Calculated properties

r2SCAN predicts that orthorhombic Li4TiO4 (Cmcm) has a volume of 9.9 Å³ per atom.
r2SCAN predicts that Sn3Se4 (R-3m) has a volume of 27.3 Å³ per atom.
HSE06 gives AgHg2GaS4 (Pmn21) a volume of 23.9 Å³ per atom.
r2SCAN predicts that Sr4PdCu3 (Pmm2) has a volume of 28.1 Å³ per atom.
HSE06 predicts that Mg3NiO4 (R-3m) has a volume of 9.2 Å³ per atom.
r2SCAN gives KPd2Pb (P63/mmc) a volume of 27.9 Å³ per atom.
HSE06 predicts that rhombohedral Y3IrO6 (R-3) has a volume of 13.7 Å³ per atom.
r2SCAN+rVV10 predicts that RbAlO2 (Fd-3m) has a volume of 16.0 Å³ per atom. Experimentally, it has a volume of 15.47 Å³/atom (diffraction).
HSE06 predicts that orthorhombic K2ZnTe2 (Ibam) has a volume of 36.2 Å³ per atom.
r2SCAN+U predicts that xanthiosite (Ni3(AsO4)2) has a volume of 10.8 Å³ per atom. Experiment gives Ni3(AsO4)2 (P21/c) a volume of 10.79 Å³/atom (diffraction).
r2SCAN gives alpha-Ta2C a volume of 13.8 Å³ per atom. When it is measured, the volume is 13.77 Å³/atom (293 K, diffraction).
r2SCAN gives Y2CuGe (Amm2) a volume of 22.6 Å³ per atom.
r2SCAN+rVV10 predicts that trigonal La4Sb2I3 (P-3m1) has a volume of 37.2 Å³ per atom.
r2SCAN+rVV10 gives tetragonal Zr2Co2Zn (P4/mbm) a volume of 16.0 Å³ per atom.
r2SCAN gives tetragonal Sr2CuO4 (I4/mmm) a volume of 13.0 Å³ per atom.
r2SCAN+rVV10 predicts that orthorhombic CaPtO3 (Cmcm) has a volume of 11.3 Å³ per atom. As measured, it has a volume of 11.40 Å³/atom (diffraction).